{"formula": "CuTe", "sg": "P63/mmc", "xc": "r²SCAN", "density [g/cm³]": 6.362, "mean distance to the nearest neighbour [Å]": 2.533, "lattice constant a [Å]": 4.282, "lattice constant c [Å]": 18.85, "mean distance from the Te site to its first shell of neighbours [Å]": 2.589, "lab value": "CuTe (orthorhombic, Pmmn): density = 7.09 g/cm³ (298 K)"}
{"formula": "Sr2InVO6", "sg": "Fm-3m, #225", "xc": "r²SCAN", "mean electron mass [m_e]": 2.30}
{"formula": "InN (indium nitride)", "case": "+1.6% uniaxial strain along [0001]", "xc": "PBEsol+D3(BJ)", "energy relative to the unstrained cell [meV/atom]": 2.052, "uniaxial stress, positive in tension [GPa]": 2.859}
{"formula": "Pb2AlTaO6", "sg": "P4/mmm", "xc": "PBE0@PBE", "computed smallest direct gap [eV]": 3.527}
{"formula": "Ba2LaNbO6", "sg": "C2/m", "case": "+0.75% biaxial strain in the (010) plane", "xc": "AM05", "remark": "doubtful", "hole mass (harmonic mean over directions) [m_e]": 1.761}
{"formula": "CaSi2", "sg": "P4132", "xc": "PBEsol", "longitudinal speed of sound in a polycrystal [km/s]": 6.063, "transverse speed of sound in a polycrystal [km/s]": 2.774, "elastic Debye temperature [K]": 337.1}
{"formula": "Ag3In3SnSb", "sg": "Pmm2, #25", "case": "-2.4% uniaxial strain along [010]", "xc": "PBEsol", "volume [Å³/atom]": 22.9}
{"formula": "WMoP2I2", "sg": "Pmc21", "case": "at 2 GPa", "xc": "r²SCAN+D3(BJ)", "computed band gap [eV]": 0.00}
{"formula": "WMoO6", "sg": "P4cc", "case": "-2.25% biaxial strain in the (001) plane", "xc": "r²SCAN", "lattice constant a [Å]": 5.081, "lattice constant c [Å]": 8.149, "density [g/cm³]": 5.933, "mean distance to the nearest neighbour [Å]": 1.804, "shortest distance from Mo to its first shell of neighbours [Å]": 1.704, "longest distance from Mo to its first shell of neighbours [Å]": 1.884}
{"formula": "PbSnTe2", "sg": "Pmma, #51", "case": "+1% biaxial strain in the (001) plane", "xc": "PBEsol", "volume [Å³/atom]": 32.8}
{"formula": "HfSi3O8", "sg": "C2", "xc": "PBEsol", "computed band gap [eV]": 5.20}
{"formula": "WTe2 (tungsten ditelluride)", "case": "sheet, -1.6% biaxial strain in its plane", "xc": "SevenNet-0 (machine-learned potential)", "energy relative to the unstrained cell [meV/atom]": 4.187, "mean in-plane stress, positive in tension [N/m]": -1.183}
{"formula": "AgBiS2 (silver bismuth sulfide)", "sg": "P4/mmm, #123", "xc": "PET-OMat-S (machine-learned potential)", "energy relative to the R-3m structure [meV/atom]": 90.11}
{"formula": "CuAu-ordered GaAs0.5Sb0.5", "sg": "P-4m2, #115", "case": "+3% uniaxial strain along [001]", "xc": "PBE", "remark": "doubtful", "uniaxial stress, positive in tension [GPa]": 1.986}
{"formula": "ordered Sn0.2Si0.8C", "sg": "P3m1, #156", "xc": "PET-MAD-S 1.6 (machine-learned potential)", "elastic constant C44 [GPa]": 122.1}
{"formula": "ordered YTa0.5Nb0.5O4", "sg": "C2, #5", "xc": "MACE-MPA-0 (machine-learned potential)", "shear modulus (Hill average) [GPa]": 62.59, "Young's modulus (Hill average) [GPa]": 163.6, "Poisson's ratio (Hill average)": 0.307, "longitudinal speed of sound in a polycrystal [km/s]": 5.978, "transverse speed of sound in a polycrystal [km/s]": 3.155, "elastic Debye temperature [K]": 449.4}
{"formula": "tetragonal YOCl", "sg": "P4/nmm", "xc": "PBE", "lattice constant a [Å]": 3.909, "lattice constant c [Å]": 6.757, "density [g/cm³]": 4.515, "mean distance to the nearest neighbour [Å]": 2.531, "shortest distance from O to its first shell of neighbours [Å]": 2.251, "longest distance from O to its first shell of neighbours [Å]": 2.251, "lab value": "a = 3.895, c = 6.584 Å (powder X-ray diffraction)"}
{"formula": "Ga2Al2P3As", "sg": "Amm2", "case": "+1.2% uniaxial strain along [010]", "xc": "PBE", "energy relative to the unstrained cell [meV/atom]": 1.111, "uniaxial stress, positive in tension [GPa]": 1.430}
{"formula": "Mg3Zn5O8", "sg": "P3m1", "case": "P3m1 order with 25% unlike pairs", "xc": "MACE-MPA-0+D3(BJ) (machine-learned potential)", "energy of formation [eV/atom]": -2.05}
{"formula": "ordered PdGe0.5Si0.5", "sg": "P2_1/m, #11", "xc": "SCAN", "remark": "doubtful: it includes the strain energy of another functional's geometry", "energy of formation [eV/atom]": -0.56}
{"formula": "Ge2SeCTe5", "sg": "P3m1, #156", "xc": "r²SCAN+rVV10", "volume [Å³/atom]": 25.0}
{"formula": "ordered PtNiGe0.5Si1.5", "sg": "Pm, #6", "xc": "rSCAN", "density of states within about 0.2 eV of the Fermi level [states/eV per atom]": 0.234}
{"formula": "SnSi5Ge6", "sg": "C2, #5", "xc": "PET-MAD-S 1.6 (machine-learned potential)", "shear modulus (Hill average) [GPa]": 42.69, "Young's modulus (Hill average) [GPa]": 107.3, "Poisson's ratio (Hill average)": 0.256, "Vickers hardness (empirical estimate) [GPa]": 6.446, "longitudinal speed of sound in a polycrystal [km/s]": 5.516, "transverse speed of sound in a polycrystal [km/s]": 3.158}
{"formula": "ordered Ge0.75Si0.25", "sg": "P-6m2, #187", "case": "+1% uniaxial strain along [0001]", "xc": "LDA", "remark": "without LO-TO splitting", "top optical phonon [cm-1]": 456}
{"formula": "cubic cesium antimonide", "case": "+2.4% uniaxial strain along [110], other dimensions held", "xc": "PBEsol", "remark": "without LO-TO splitting", "top optical phonon [cm-1]": 74}
{"formula": "In6P5Sb", "sg": "Cm", "case": "-1% uniaxial strain along [100]", "xc": "PBEsol", "energy relative to the unstrained cell [meV/atom]": 0.468, "uniaxial stress, positive in tension [GPa]": -0.550}
{"formula": "V9CoB6", "sg": "I4/m, #87", "xc": "PBE", "net moment [μB/atom]": 0.07}
{"formula": "ordered Hf0.6Zr0.4S2", "sg": "C2/m, #12", "case": "+2% uniaxial strain along [010]", "xc": "HSE06@PBE", "computed smallest direct gap [eV]": 1.869}
{"formula": "B2 MgPd", "xc": "PBEsol", "volume [Å³/atom]": 15.6, "lab value": "volume = 15.19 Å³/atom (diffraction)"}
{"formula": "HfSnSi2O8", "sg": "P2, #3", "xc": "r²SCAN", "remark": "doubtful", "hole mass (harmonic mean over directions) [m_e]": 2.486}
{"formula": "PbGeO2", "sg": "Cm, #8", "case": "at 1 GPa", "xc": "rev-vdW-DF2", "volume [Å³/atom]": 16.9}
{"formula": "LiNbO3 (lithium niobate)", "sg": "R-3c, #167", "case": "at 12 GPa", "xc": "MACE-MPA-0 (machine-learned potential)", "volume [Å³/atom]": 10.4, "lab value": "LiNbO3 (R-3c) at ambient pressure: volume = 10.29 Å³/atom (diffraction)"}